Crystal  Space group  System  Method  Result  measured
AlRuFeTa  F-43m  -  r²SCAN  E<sub>hull</sub> 31 meV/atom; atomisation energy per atom 6.16 eV/atom; mass density 11.09 g/cm³; E<sub>form</sub> (SOC) -0.533 eV/atom  -
LiEuSiO4  P21/c  -  r²SCAN  average Li Bader charge 0.90 e; average Eu Bader charge 2.14 e; average Si Bader charge 3.30 e; average O Bader charge -1.59 e  -
ZnRuSc<sub>2</sub>C  P4/mmm  99Ru Mössbauer resonance  r²SCAN  δ(Ru) relative to metallic Ru -0.01 mm/s; quadrupolar coupling constant at the Ru nucleus -1.84 mm/s; EFG tensor eigenvalue V<sub>zz</sub> for Ru -23.8 ×10²¹ V/m²; EFG asymmetry parameter η at the Ru site 0.00  -
Mg3Ag2Zn7  R-3m  -  r²SCAN  unscreened Drude plasma energy 5.44 eV; minimum unscreened plasma energy over polarizations 5.07 eV; energy of the lowest plasmon mode 10.83 eV; Q<sub>LSP</sub> (−ε′/ε″) at 633 nm 0.83; solar absorptance of an opaque sample 23 %; daylight transmittance of a 10 nm film 15 %  -
Sn<sub>3</sub>Pd<sub>4</sub>Ba<sub>2</sub>  Cmce  -  r²SCAN  ω<sub>p</sub> 3.09 eV; √⟨v_F²⟩ 3.95 ×10⁵ m/s; ρλ 22.5 ×10⁻¹⁶ Ω m²; lowest plasma frequency ω<sub>p</sub> 2.65 eV; maximum Drude plasma frequency 3.32 eV; resistivity × MFP along the best axis 19.7 ×10⁻¹⁶ Ω m²  -
Pd<sub>4</sub>LaAs<sub>3</sub>  P4/mmm  -  r²SCAN  reflectivity at 450 nm 43 %; reflectivity at 550 nm 45 %; reflectivity at 633 nm 52 %; reflectivity at 650 nm 52 %  -
Nb  Fd-3m  -  r²SCAN  cell volume per atom 18.8 Å³ per atom  Nb (Im-3m): volume 18.07 Å³/atom (diffraction)
NaSrMnBr5  C2/c  -  HSE06  largest unsigned sphere-projected magnetic moment among manganese sites 4.43 μB  -
Cu<sub>2</sub>GdLaO<sub>2</sub>S<sub>2</sub>  P4mm  -  r²SCAN  normalized volume derivative of the magnetic moment, (V/M)(dM/dV) 0.01; bulk modulus 92.1 GPa  -
MnAgSe<sub>2</sub>  Pm  -  r²SCAN  electron effective mass along the b axis 0.38 m_e; electron m* at 3° relative to [101] 0.90 m_e; electron m* at 10° relative to [10−1] 20 m_e  -
BiLa<sub>3</sub>N  Pm-3m  -  r2SCAN+rVV10  cell volume per atom 26.4 Å³ per atom  -
Tl2CrNpSe4  P2/m  -  HSE06  calculated electronic band gap 0.00 eV  -
Pd<sub>5</sub>Sc<sub>6</sub>Ge  P2/m  -  r²SCAN  EFG tensor eigenvalue V<sub>zz</sub> for Ge 0.68 ×10²¹ V/m²; EFG asymmetry parameter η at the Ge site 0.41; magnitude of e²qQ/h at the Ge site 3.20 MHz; Ge NQR frequency ν<sub>NQR</sub> (highest line) 0.527 MHz  -
Ni<sub>4</sub>Ti<sub>11</sub>  P4<sub>2</sub>/mnm  -  r²SCAN  EFG tensor eigenvalue V<sub>zz</sub> for Ni 1.76 ×10²¹ V/m²; EFG asymmetry parameter η at the Ni site 0.50; magnitude of e²qQ/h at the Ni site 6.91 MHz; Ni NQR frequency ν<sub>NQR</sub> (highest line) 3.60 MHz  -
Pd<sub>3</sub>ErS<sub>4</sub>  Pm-3n  -  r²SCAN  mean Bader atomic volume of erbium 14.9 Å3; mean Bader atomic volume of palladium 17.9 Å3; mean Bader atomic volume of sulfur 19.6 Å3  -
AuPtTi<sub>2</sub>  P4/mmm  -  r²SCAN  real part of the dielectric function at 633 nm -4.0; absorptive part ε<sub>2</sub> of the complex permittivity for 633 nm light 18  -